{"compound": "cubic PdSn2", "space_group": "Fm-3m, cubic", "method": "DFT (PBEsol)", "elastic Debye temperature θD [K]": 194.7, "experiment": "PdSn2 (tetragonal, I41/acd): Debye temperature 172.2 K (calorimetric, low-temperature heat capacity)"}